First-principles data

PbBa₂ (space group Pnma) | r2SCAN meta-GGA | volume per atom: 45.4 Å³/atom
TaCsTe₃ (space group P6₃/mmc) | r2SCAN+rVV10 | volume per atom: 35.6 Å³/atom
BiIrO4 (space group C2/c) | r2SCAN meta-GGA | volume per atom: 12.3 Å³/atom
Ir₆Sc₂C (space group Fm3̄m) | r2SCAN meta-GGA | volume per atom: 14.1 Å³/atom
NbLiRb₂Se₄ (space group Fddd) | r2SCAN+rVV10 | volume per atom: 31.6 Å³/atom
Ti₃FeNaO₈ (space group Cm) | r2SCAN+U | volume per atom: 11.2 Å³/atom
In4Sb3P (space group P-43m) | HSE06 hybrid DFT | volume per atom: 32.5 Å³/atom
Ni₅Mn₃ (space group Cmmm) | r2SCAN+rVV10 | volume per atom: 11.3 Å³/atom
TiIn₂O₅ (space group Pnma) | r2SCAN meta-GGA | volume per atom: 11.9 Å³/atom
Y₂S₃ (space group R3̄c) | r2SCAN meta-GGA | volume per atom: 25.4 Å³/atom [expt.: Y2S3 (P21/m): volume 23.57 Å³/atom (293 K, diffraction)]
LiCaBi (space group Pnma) | HSE06 hybrid DFT | volume per atom: 26.0 Å³/atom
Ti₂Cr₂LaCa₃O₁₂ (space group P1) | r2SCAN+U | volume per atom: 11.2 Å³/atom
AlIr2O6 (space group P321) | r2SCAN meta-GGA | volume per atom: 9.9 Å³/atom
Eu₃GeO (space group Imma) | r2SCAN meta-GGA | volume per atom: 23.7 Å³/atom
monoclinic NaSbS2 (space group C2/c) | r2SCAN meta-GGA | volume per atom: 24.4 Å³/atom [expt.: NaSbS2 (P-1): volume 23.95 Å³/atom (diffraction)]
Co₇Fe (space group Im3̄m) | r2SCAN meta-GGA | volume per atom: 11.1 Å³/atom
AlInMgTe₄ (space group I4̄) | r2SCAN meta-GGA | volume per atom: 34.3 Å³/atom
MnNi3Ge2 (space group P21/m) | r2SCAN meta-GGA | volume per atom: 12.6 Å³/atom
AlGaCdS₄ (space group I4̄) | r2SCAN+rVV10 | volume per atom: 22.3 Å³/atom
cubic Laves phase Pt₂Ca | r2SCAN meta-GGA | volume per atom: 18.6 Å³/atom
ZrCa₂F₈ (space group I4̄2m) | r2SCAN meta-GGA | volume per atom: 13.8 Å³/atom
Mn₂Mg (space group P6₃/mmc) | r2SCAN meta-GGA | volume per atom: 16.9 Å³/atom
Sc₂MnNiO₆ (space group R3) | r2SCAN+U | volume per atom: 10.5 Å³/atom
Ga₃ScS₆ (space group R3) | r2SCAN meta-GGA | volume per atom: 19.0 Å³/atom
Zn₂CaO₃ (space group Immm) | r2SCAN+rVV10 | volume per atom: 11.4 Å³/atom
AlCd₂AgTe₄ (space group I4̄2m) | r2SCAN+rVV10 | volume per atom: 32.4 Å³/atom
Ni2FeO2(BO3) (space group Pbam) | r2SCAN+U | volume per atom: 9.4 Å³/atom [expt.: volume 9.38 Å³/atom (diffraction)]
IrPr₂B₁₀ (space group Pbam) | r2SCAN meta-GGA | volume per atom: 10.8 Å³/atom
SrCu2O2 (space group I41/amd) | DFT (PBEsol) | volume per atom: 14.3 Å³/atom
Ba2ZnSe3 (space group Pnma) | r2SCAN+rVV10 | volume per atom: 29.5 Å³/atom
Zr8N5 (space group P-4m2) | r2SCAN meta-GGA | volume per atom: 15.0 Å³/atom
CaV2O5 (space group Pmmn) | r2SCAN+U+rVV10 | volume per atom: 12.2 Å³/atom